InAlP2 (No. 115) by PBE -> lattice parameter a 4.044 angstrom, lattice constant c 5.734 angstrom
TaWS4 (No. 187) by PBE+D3(BJ) -> lattice parameter a 3.228 angstrom, lattice constant c 12.01 angstrom
InGa3Se4 (No. 156), Sb_Se (site 3 of 4), 1-in-16 replacement by PBE+D3(BJ) -> lattice parameter a 3.818 angstrom, lattice constant c 16.32 angstrom, mean distance between the dopant and its 3 nearest neighbours 2.836 angstrom, lattice volume change on a per-atom basis 0.817 %
Pt5NiGe3Si (No. 38), As_Ge (7-fold site), 1-in-9 replacement by PBEsol -> lattice parameter a 7.354 angstrom, lattice parameter b 3.479 angstrom, lattice constant c 11.94 angstrom, mean distance between the dopant and its 7 nearest neighbours 2.552 angstrom, lattice volume change on a per-atom basis 0.261 %
zinc-blende InSb (F-43m) by r2SCAN -> lattice parameter a 6.558 angstrom [expt.: a = 6.49 Å (zincblende, 298 K)]
Cu4OSe (P-43m) by PBEsol -> lattice parameter a 4.666 angstrom
Ti3V2Si3 (No. 193) by r2SCAN -> lattice parameter a 7.313 angstrom, lattice constant c 4.924 angstrom
HfTiB2 (Pmn21) by PBEsol -> lattice parameter a 3.123 angstrom, lattice parameter b 6.268 angstrom, lattice constant c 4.730 angstrom, volumetric mass density 8.896 g cm⁻³, average nearest-neighbor distance 2.121 angstrom, closest atom–atom distance 1.842 angstrom
M'-YTaO4 (P2/c) by PBE -> lattice parameter a 5.148 angstrom, lattice parameter b 5.539 angstrom, lattice constant c 5.335 angstrom [expt.: a = 5.11, c = 5.292 Å (XRD, on the paper's own axes)]
ZrTiSi4 (F222) by PBE -> lattice parameter a 4.968 angstrom, lattice parameter b 8.507 angstrom, lattice constant c 8.797 angstrom
K4PtNi (No. 166) by PBEsol -> lattice parameter a 5.288 angstrom, lattice constant c 26.12 angstrom, volumetric mass density 3.230 g cm⁻³, average nearest-neighbor distance 3.214 angstrom, closest atom–atom distance 3.193 angstrom
Mg2Zn3S5 (No. 160) by PBEsol -> lattice parameter a 3.863 angstrom, lattice constant c 47.58 angstrom, volumetric mass density 3.282 g cm⁻³, average nearest-neighbor distance 2.349 angstrom, closest atom–atom distance 2.319 angstrom
Sn3Ge2 (No. 8) by r2SCAN -> lattice parameter a 7.608 angstrom, lattice parameter b 4.423 angstrom, lattice constant c 18.09 angstrom, volumetric mass density 5.521 g cm⁻³, average nearest-neighbor distance 2.633 angstrom, average distance from Ge to its 4 nearest neighbors 2.650 angstrom
PdP2 (No. 15) by r2SCAN -> lattice parameter a 6.895 angstrom, lattice parameter b 5.859 angstrom, lattice constant c 5.880 angstrom, volumetric mass density 5.537 g cm⁻³, average nearest-neighbor distance 2.254 angstrom, interaxial angle β in the conventional cell 121.7 degrees [expt.: density = 5.631 g/cm³ (NiP2 type, calculated from the unit cell)]
WTiSe2Te2 (No. 187) by rev-vdW-DF2 -> lattice parameter a 3.453 angstrom, lattice constant c 13.68 angstrom
Ge3SiO8 (No. 71) by PBE -> lattice parameter a 5.710 angstrom, lattice parameter b 6.244 angstrom, lattice constant c 6.267 angstrom